Computed values

Formula & Symmetry & Case & experiment & Theory & Remark & Volume [Å³/atom] \\
\hline
zinc blende cadmium(II) telluride & F$\bar{4}$3m, cubic & -3% uniaxial strain along [001] & unstrained CdTe (F-43m): volume 34.01 Å³/atom (diffraction) & PBEsol & - & 34.2 \\
Zr2Ag & I4/mmm & +0.75% biaxial strain in the (001) plane & unstrained Zr2Ag (I4/mmm): volume 21.08 Å³/atom (diffraction) & EAM (force field) & doubtful: it relaxed to a cell whose proportions differ from the given one's by over 8% & 21.4 \\
B3 aluminium arsenide & - & at 1.5 GPa & AlAs (F-43m) at ambient pressure: volume 22.67 Å³/atom (diffraction) & r²SCAN & - & 22.5 \\
cubic BaF2 & Fm-3m & at 2 GPa & BaF2 (Fm-3m) at ambient pressure: volume 19.86 Å³/atom (diffraction) & PBEsol & - & 18.6 \\
LaNi$_{2}$P$_{2}$ & I4/mmm, tetragonal & - & volume 15.47 Å³/atom (diffraction) & PET-OMAD-S (machine-learned potential) & - & 14.9 \\
B$_{3}$As$_{2}$N & P3m1, trigonal & - & - & SevenNet-l3i5 (machine-learned potential) & - & 11.1 \\
marcasite ferrous disulfide & - & - & volume 13.61 Å³/atom (diffraction) & LDA & - & 12.7 \\
SrHgO2 & R-3m & - & SrHgO2 (P3221): volume 20.14 Å³/atom (diffraction) & LDA & - & 18.7 \\
rock-salt SnAs & Fm-3m & - & - & LDA & - & 22.7 \\
titanium(II) fluoride & Fm$\bar{3}$m, cubic & - & volume 11.42 Å³/atom (diffraction) & PBEsol & - & 11.0 \\
NaMgAs & P4/nmm, tetragonal & +1% biaxial strain in the (001) plane & unstrained NaMgAs (P4/nmm): volume 23.18 Å³/atom (diffraction) & LDA & - & 22.1 \\
Nb3Ir & Pm-3n & - & volume 16.92 Å³/atom (diffraction) & PET-OMAD-S (machine-learned potential) & - & 16.7 \\
rock-salt CaSe & Fm-3m & -1.2% biaxial strain in the (001) plane & - & PBE+D3 & - & 25.4 \\
CuTaW$_{2}$ & P4mm, tetragonal & - & - & PBEsol & - & 15.1 \\
diamond-cubic germanium & Fd$\bar{3}$m, cubic & - & volume 22.64 Å³/atom (298 K, diffraction) & PET-OMAD-S (machine-learned potential) & - & 22.8 \\
Cu3Au-type Pt$_{3}$Sn & - & - & volume 16.00 Å³/atom (diffraction) & LDA & - & 15.9 \\
C15 ZrMo$_{2}$ & - & -1.2% biaxial strain in the (001) plane & unstrained ZrMo2 (Fd-3m): volume 18.20 Å³/atom (diffraction) & PBEsol & - & 17.6 \\
PdAl & P2$_{1}$3, cubic & - & - & EAM (force field) & - & 16.1 \\
Heusler NbNi$_{2}$Ga & Fm$\bar{3}$m, cubic & - & - & LDA & - & 12.6 \\
rutile tin(IV) oxide & P4$_{2}$/mnm, tetragonal & at 6 GPa & SnO2 (P42/mnm) at ambient pressure: volume 11.92 Å³/atom (diffraction) & PET-OMAD-S (machine-learned potential) & - & 11.8 \\
bismuth oxysulphide & P$\bar{3}$m1, trigonal & - & - & RPBE & - & 19.4 \\
SrMg$_{2}$As$_{2}$ & P$\bar{3}$m1, trigonal & - & - & WC & - & 24.7 \\
zinc blende indium monoarsenide & F$\bar{4}$3m, cubic & - & volume 27.79 Å³/atom (diffraction) & PET-OMAD-S (machine-learned potential) & - & 28.3 \\
magnesium germanium nitride & P3m1, trigonal & +0.8% biaxial strain in the (0001) plane & - & PET-MAD-S 1.6 (machine-learned potential) & - & 12.1 \\
Mo$_{3}$Ag & P4/mmm, tetragonal & - & - & PET-OMAD-S (machine-learned potential) & - & 15.6 \\
zinc blende gallium monoarsenide & - & at 2 GPa & GaAs (F-43m) at ambient pressure: volume 22.59 Å³/atom (diffraction) & GFN1-xTB (tight binding) & - & 23.3 \\
zinc-blende GaP & F-43m & +0.8% biaxial strain in the (001) plane & unstrained GaP (F-43m): volume 20.24 Å³/atom (diffraction) & PBE & - & 21.4 \\
omega-titanium & - & - & Ti (P63/mmc): volume 17.64 Å³/atom (diffraction) & AM05 & - & 16.4 \\
NbWAl$_{6}$ & Cmmm, orthorhombic & - & - & r²SCAN & - & 15.3 \\
gallium(III) antimonide-I & - & at 3 GPa & - & LDA & - & 26.4 \\
TaAl & P$\bar{3}$m1, trigonal & - & - & EAM (force field) & - & 17.7 \\
ruthenia & P4$_{2}$/mnm, tetragonal & +1% uniaxial strain along [110] & unstrained RuO2 (P42/mnm): volume 10.46 Å³/atom (diffraction) & PBE & - & 10.7 \\